Formula	Space group	System	Theory	Remark	Result	expt.
Fe6CoPt	P4/mmm	+0.5% biaxial strain in the (001) plane	PBEsol	-	lattice parameter a 4.063 Å; length of lattice vector c 5.727 Å; crystallographic density Dx 10.35 g/cc; mean NN distance 2.464 Å; minimum first-shell distance around Co 2.442 Å; first-shell Co bond distance (max.) 2.442 Å	-
PbZnTe2	P-4m2	-	PBEsol	-	crystallographic density Dx 6.117 g/cc; mean NN distance 2.765 Å; lattice parameter a 4.484 Å; length of lattice vector c 7.126 Å; ⟨dNN⟩ (Pb site, 4-fold coordination) 3.102 Å	-
Pb2LaNbO6	Pmm2	-3% uniaxial strain along [001], other dimensions held	PBE0@PBE	-	theoretical band gap 3.5 eV	-
VAsH	P3m1	-	PBE+D3(BJ)	-	formation energy from the elements 0.0 eV per atom	-
GeSi4	R3m	+2.25% [11-20]/[1-100] shear strain	PBEsol	-	strain energy 2.065 meV atom⁻¹; shearing stress (τ) 1.429 GPa	-
TaNbP2	P-6m2	-	PET-OMAD-S (machine-learned potential)	-	formation energy from the elements -1.1 eV per atom	-
Ge2In2O5	P-3m1	-	LDA	-	volume per atom 13 Å^3/atom	-
ZnSnS2	R3m	-	r2SCAN	-	me* 0.45 m0	-
Na3NbO8	I-42m	-	PW91	doubtful	harmonic average of the effective mass of holes over crystal directions 6.088 m0	-
θ-Al2O3	C2/m	-	PBEsol	-	me* 0.37 m0	-
Sr3SnTi2O9	P4/mmm	-	optB88-vdW	-	theoretical minimum direct energy gap 2.229 eV	-
KLi4NbO5	P-1	+1.5% (001) biaxial strain	PET-OMAD-S+D3(BJ) (machine-learned potential)	-	volume per atom 10 Å^3/atom	-
RuCu	P4/mmm	-	SevenNet-0 (machine-learned potential)	-	formation energy from the elements 0.3 eV per atom	-
WSSe	P-3m1	-	LDA	-	theoretical band gap 0.7 eV	WSSe (P3m1): optical gap 1.84 eV (film, 1 layer, photoluminescence band centre)
B2 AlRu	Pm-3m	-	CHGNet 0.3.0 (machine-learned potential)	-	volume per atom 13 Å^3/atom	volume 13.39 Å³/atom (diffraction)
CoNi2Si6	I4/mmm	+1% biaxial strain in the (110) plane, other dimensions held	PBE	-	mean NN distance 2.339 Å; minimum first-shell distance around Ni 2.345 Å; first-shell Ni bond distance (max.) 2.380 Å	-